DFT results

Crystal	Space group	System	Functional	Remark	Result	lab value
TiMo₂	No. 69	under uniaxial strain of +1% in the [010] direction	GGA-PBE	-	cell parameter a 3.145 Å; cell length b 4.615 Å; c-axis lattice parameter 13.21 Å; ρ_calc 8.304 g/cc; nearest-neighbor distance averaged over all atoms 2.686 Å; shortest Ti–neighbor distance in the first coordination shell 2.727 Å	-
ordered W₀.₅Mo₀.₅S₀.₅Te₁.₅	No. 164	-	rev-vdW-DF2	-	cell parameter a 3.441 Å; c-axis lattice parameter 27.36 Å; ρ_calc 8.223 g/cc; nearest-neighbor distance averaged over all atoms 2.636 Å	-
CdPTe₃	No. 12	biaxial ε_∥ = +3.6%, (001) plane	TPSS	-	calculated minimum vertical band gap 0.784 eV	-
Cu8O2SeS	F-43m	-3% biaxial strain in the (001) plane	PET-OMat-S (machine-learned potential)	-	strain energy -0.944 meV atom⁻¹; direction-averaged in-plane stress σ_ip (positive for tension) -0.083 GPa	-
B2NP	Pmm2	at 0.5 GPa	GFN1-xTB (tight binding)	-	mean atomic volume 12.1 Å^3/atom	-
CdNiSe2	R3m	+0.8% biaxial strain in the (0001) plane	GGA-PBE	-	density of states N(E) averaged over approximately E_F ± 0.2 eV 0.749 states/eV per atom; average band velocity magnitude at E_F 3.159 10⁵ m/s; DOS spin polarization near E_F -26.21 %; largest local magnetic moment (spin contribution) 0.728 μB; strain energy 0.451 meV atom⁻¹; direction-averaged in-plane stress σ_ip (positive for tension) 0.626 GPa	-
SnCSi₂O₈	No. 44	at 5 GPa	r²SCAN	-	hole effective mass (harmonic mean over directions) 2.158 m_e	-
Cs2NaYCl6	Fm-3m	-	r²SCAN	-	Hill-averaged shear modulus G_H 12.91 GPa; Young's modulus (Voigt–Reuss–Hill average) 32.47 GPa; single-crystal elastic constant C11 45.22 GPa; single-crystal elastic constant C12 10.86 GPa; single-crystal elastic constant C44 10.65 GPa	-
Ba₂HgIn₂O₆	No. 166	-	GGA-PBEsol	-	formation energy from the elements -1.45 eV/atom	-
Cr₃Fe₃Ni₂C₂	No. 115	under uniaxial strain of +0.8% in the [110] direction	GGA-PBEsol	doubtful	calculated band gap E_g 0.00 eV	-
CsW₂N₆	No. 227	at 2.5 GPa	GGA-PBE	-	density of states N(E) averaged over approximately E_F ± 0.4 eV 0.995 states/eV per atom	-
PbSiGe₂	No. 160	-	GGA-PBE	-	formation energy from the elements 0.22 eV/atom	-
RbBaFeO₃	No. 64	-	PBE+U	-	largest local magnetic moment (spin contribution) 4.100 μB	-
Au₂MnSnS₄	No. 121	-	GGA-PBEsol	-	density of states N(E) averaged over approximately E_F ± 0.2 eV 0.248 states/eV per atom; DOS spin polarization near E_F 20.66 %; largest local magnetic moment (spin contribution) 3.806 μB	-
rhombohedral bismuth iron oxide	No. 161	at 10 GPa	LDA+U	-	calculated minimum vertical band gap 2.067 eV	-
ordered Sn₀.₂₅Ge₀.₁₂₅Si₀.₆₂₅	No. 6	biaxial ε_∥ = +1.5%, (100) plane	r²SCAN	-	distance from Si to its farthest first-shell neighbor 2.595 Å; strain along the (100) plane normal -0.629 %	-
Heusler Ru₂FeSn	-	-	r²SCAN	-	mean atomic volume 14.8 Å^3/atom	volume = 14.91 Å³/atom (diffraction)
PtNiSi2	Pmn21	-0.75% uniaxial strain along [010]	GGA-PBEsol	-	density of states N(E) averaged over approximately E_F ± 0.2 eV 0.274 states/eV per atom; strain energy 0.521 meV atom⁻¹; longitudinal stress in uniaxial tension (+) or compression (−) -1.631 GPa	-
CaSSe₄	No. 31	-	rev-vdW-DF2	-	calculated band gap E_g 0.44 eV	-
As4P3Cl3	Pc	+2.25% biaxial strain in the (001) plane	PBE+D3(BJ)	doubtful	hole effective mass (harmonic mean over directions) 1.709 m_e	-
In₅SbSe₉	-	isolated sheet	GGA-PBEsol	-	formation energy from the elements -0.44 eV/atom	-
Ir₄CoCu₄Al₇	No. 35	-	MACE-MPA-0 (machine-learned potential)	-	formation energy from the elements -0.54 eV/atom	-
NbMoN₂	No. 164	biaxial ε_∥ = +0.8%, (0001) plane	GGA-PBE	-	strain along the (0001) plane normal -0.369 %	-
ordered Cd₀.₂₅Zn₀.₇₅O	No. 38	biaxial ε_∥ = +1%, (001) plane	HSE06@PBE	-	calculated minimum vertical band gap 1.752 eV	Cd0.25Zn0.75O (alloy, P63mc): band gap = 2.46 eV (film, near-band-edge luminescence)
bismuth tellurium chloride	-	isolated sheet, uniaxial strain of +1.6% parallel to the shortest primitive vector	HSE06+D3(BJ)	doubtful	conduction band minimum below the vacuum level 3.95 eV	-
WMoS2Se2	Cm	+0.8% uniaxial strain along [010]	GFN1-xTB (tight binding)	-	calculated band gap E_g 1.25 eV	WMoS2Se2 (alloy, P63/mmc): optical gap = 1.74 eV (nanostructure, UV-Vis absorbance)
HfNi₆Al	No. 123	-	GGA-PBEsol	doubtful	density of states N(E) averaged over approximately E_F ± 0.2 eV 0.633 states/eV per atom	-
perovskite calcium manganese oxide	No. 62	-	LDA	not the ground state	largest local magnetic moment (spin contribution) 2.540 μB; energy relative to the P63/mmc phase -108.3 meV atom⁻¹	ordered moment = 2.75 μB (orthorhombic perovskite, for Mn)
Sn5C4Ge	R3m	at 10 GPa	LDA	-	mean atomic volume 15.9 Å^3/atom	-
InTeI	-	isolated sheet	r2SCAN+D3(BJ)	-	calculated minimum vertical band gap 2.314 eV	-
Cu3Zn2Al5	Cm	-	PET-OMAD-S (machine-learned potential)	-	frequency of the lowest Γ-point optical mode (negative values denote imaginary frequencies) 86.42 cm-1	-
cadmium difluoride	-	isolated sheet, uniaxial strain of +3.2% parallel to the shortest primitive vector	r²SCAN	without LO-TO splitting	maximum zone-center phonon frequency (no LO-TO splitting) 325 cm-1	-